Calculated properties

Cu5Ge (R32) by r²SCAN, from the optical spectrum -> Drude plasma frequency 6.32 eV
BaZnBO<sub>3</sub>F (P-6) by DFT-HSE06 -> calculated energy gap 5.53 eV; vs observed: optical gap = 5.56 eV (UV cut-off)
inverse spinel Zn2SnO4 (Imma) by DFT-HSE06 -> calculated E<sub>g</sub>^dir 2.82 eV
Sm<sub>5</sub>Zn intermetallic (Cmcm) by DFT-r2SCAN (remark: 4f moments left out) -> largest atom-resolved magnetic moment 0.10 μ_B, saturation magnetisation μ_0M_s 0.00 T, magnitude of the spin polarisation P at the Fermi energy 0.00 %, energy advantage of parallel spin alignment over the best alternative arrangement -9 meV per magnetic atom
Rb<sub>6</sub>AlSb<sub>3</sub> (rubidium aluminum antimonide) (P2<sub>1</sub>/m) by a thermal average over PBEsol's bands (fitted to HSE06's) -> electron conductivity effective mass (HSE06) 0.234 mₑ
tetragonal ZrOS (P4/nmm) by DFT-r2SCAN -> r2SCAN phonon thermal conductivity in the a direction at room temperature from Boltzmann transport theory 19.01 W m-1 K-1, κ<sub>ph</sub>(300 K) parallel to b from the Peierls–Boltzmann equation at the r²SCAN level 19.01 W m-1 K-1, c-axis lattice thermal conductivity at room temperature from the Boltzmann transport equation with r2SCAN 10.44 W m-1 K-1, phonon mean free path at which the normalized cumulative κ<sub>L</sub> reaches 0.5 (BTE with r2SCAN, T = 300 K) 18.5 nm, directionally averaged lattice thermal conductivity κ<sub>l</sub> at room temperature for a monoisotopic composition (Peierls–Boltzmann equation, r2SCAN) 16.57 W m-1 K-1, 4-phonon to total scattering rate ratio for heat-carrying modes (phonon BTE, r2SCAN, 300 K) 3.5 %
Nb4Ru (R-3m), (01-12) surface by DFT-r2SCAN -> vacuum work function 3.57 eV
KNiGaF<sub>6</sub> (potassium nickel gallium fluoride) (P312) by r²SCAN+U -> calculated E<sub>g</sub>^dir 5.50 eV
CuGa3 (Immm) by DFT-r2SCAN -> ΔH<sub>f</sub> -0.03 eV/atom
Y<sub>2</sub>Ir<sub>3</sub>Si (yttrium iridium silicide) (R-3m) by DFT-r2SCAN -> Fermi-surface variation of the superconducting energy gap Δ calculated with r2SCAN 44 %, ξ<sub>0</sub> (clean limit, r2SCAN) 158 nm, r2SCAN London penetration depth λ<sub>L</sub> in the clean limit 56 nm, r2SCAN-calculated λ × mean-squared phonon energy 183 meV², logarithmic average phonon frequency ω<sub>log</sub> in r2SCAN 13.7 meV
Ni<sub>4</sub>Sc<sub>3</sub>Ge<sub>2</sub>Si<sub>2</sub> (Immm) by DFT-r2SCAN -> percentage of the positive CTE contribution offset by negative-Grüneisen modes at room temperature (r2SCAN) 0.00 %, direction-averaged CLTE at room temperature (full QHA with r2SCAN) 10.9 ×10⁻⁶ K⁻¹, absolute deviation of the average CLTE at room temperature from 21 × 10⁻⁶/K, calculated with r²SCAN 10.6 ×10⁻⁶ K⁻¹
La<sub>2</sub>O<sub>2</sub>Te (001) (I4/mmm) by r²SCAN+rVV10 -> γ<sub>surf</sub> 0.88 J/m²
GaGeO<sub>3</sub> (P-31m), temperature: 300 by Boltzmann equation in the hybrid HSE06 -> average κ<sub>L</sub> at room temperature (HSE06, BTE) 37.45 W m-1 K-1, HSE06-BTE phonon thermal conductivity at room temperature, minimised over all directions 23.72 W m-1 K-1, highest-to-lowest directional ratio of lattice thermal conductivity κ<sub>l</sub> at room temperature obtained by solving the BTE with HSE06 1.87, HSE06 mean relative line width of the phonon modes at room temperature from the Peierls-Boltzmann equation 0.96 %
TiGe<sub>2</sub>O<sub>6</sub> (P4<sub>2</sub>/mnm), temperature: 300 by derived from AMSET without the carriers' screening of phonons (r²SCAN's bands fitted to HSE06's, with spin-orbit coupling), and from the phonons' Boltzmann equation (r²SCAN+U) -> dimensionless figure of merit at 900 K, optimized over hole concentration, with the phonon thermal conductivity scaled from 300 K 0.0326
HfSe (P-6m2), (0001) surface by r²SCAN+rVV10 -> γ<sub>surf</sub> 1.74 J/m²
CaLaMgTaO6 (Pc) by DFT-r2SCAN -> atomic volume 12.3 Å³/atom